DFT results

With HSE, we obtain for a Sc7Ge2Te2(010) slab (space group Imm2, #44) (6.9 Å thick film) a computed band-gap energy of 0.00 eV. With LDA, we obtain for a HfPtCuIn(110) slab (space group F-43m, #216) (9.1 Å thick film) a computed band-gap energy of 0.00 eV. With HSE, we obtain for Pd7AlGe2 (space group I4/mmm, #139) a computed band-gap energy of 0.00 eV. With GGA-PBEsol, we obtain for a HfTiMoNi(110) slab (space group P4mm, #99) (6.7 Å thick film) a computed band-gap energy of 0.00 eV. With r2SCAN+SOC, we obtain for the (001) surface of Mo (space group Pm-3n) (8.1 Å film) a computed band-gap energy of 0.00 eV. Experiment gives bulk Mo (Im-3m) a band gap of 0 eV (a metal, no gap). With GGA-PBEsol, we obtain for a CdTe(010) slab (space group Pbca, #61) (18.4 Å thick film) a computed band-gap energy of 1.26 eV. When bulk CdTe (zincblende, F-43m) is measured, the band gap is 1.56 eV (300 K). Calculations on the (100) surface of Ir8Rh (space group I4/mmm) (8.1 Å film) with GGA-PBEsol yield a computed band-gap energy of 0.00 eV. Calculations on a CsAgS3(100) slab (space group C2/c, #15) (11.2 Å thick film) with HSE yield a computed band-gap energy of 0.18 eV. Calculations on Cs2Tl3Cl5 (space group C2/m, #12) with HSEsol yield a computed band-gap energy of 3.89 eV. With HISS, we obtain for an InSn(001) slab (space group Pmmn, #59) (6.7 Å thick film) a computed band-gap energy of 0.00 eV. When bulk InSn (phase not stated) is measured, the band gap is 0 eV (a metal, no gap). Calculations on Ta2WMo3N4 (space group P4mm, #99) with HSEsol yield a computed band-gap energy of 0.00 eV. Calculations on a GaAlNAs(110) slab (space group P2221, #17) (7.1 Å thick film) with GGA-PBEsol yield a computed band-gap energy of 0.69 eV. With HSE06+D3, we obtain for a sheet of GeSSe (space group P21/c) (2 layers) a computed band-gap energy of 3.14 eV. With PBE0, we obtain for Al3GaSb2As2 (space group Cmm2) a computed band-gap energy of 1.78 eV. Calculations on a Pb4SSe3(001) slab (space group P21/m, #11) (12.1 Å thick film) with HISS yield a computed band-gap energy of 1.75 eV. Calculations on Ti2TaNbSe8 (space group Cm, #8) with HSE yield a computed band-gap energy of 0.00 eV.